| Crystal | Symmetry | Case | Theory | Remark | Result | experiment |
|---|---|---|---|---|---|---|
| HgBe3S2Se2 | Pmm2 | under biaxial strain of -1% in the (010) plane | PBEsol+D3(BJ) | doubtful | hole mass (harmonic mean over directions) 0.625 m_e | - |
| AgCu2Al | P3m1 | at 7.5 GPa | TPSS | - | density of states within about 0.4 eV of the Fermi level 0.251 states/eV per atom | - |
| GeSiO4 | Pc | -1.5% biaxial strain in the (001) plane | DFT (LDA) | - | mean electron mass 0.52 electron masses | - |
| LiCr4Mn3O12 | Im-3 | - | PBE+U | - | volume 10.2 Å³ per atom | - |
| Zr3CN2 | C2/m | C2/m ordering, 56% unlike pairs | DFT (r2SCAN) | - | energy of formation -1.73 eV per atom | - |
| tetradymite-type Sb2SeTe2 | R-3m | +1.5% uniaxial deformation along [11-20] | PBE+D3(BJ) | without LO-TO splitting | top optical phonon 178 cm⁻¹ | unstrained Sb2SeTe2 (rhombohedral tetradymite-type, R-3m): highest zone-centre phonon 168 cm⁻¹ (300 K, polarised micro-Raman) |
| Mg4ZrSnO8 | P2/m | - | rev-vdW-DF2 | - | calculated smallest direct gap 3.570 eV | - |
| Cu2AlGaO4 | P-3m1 | - | DFT (PBEsol) | - | energy of formation -1.77 eV per atom | - |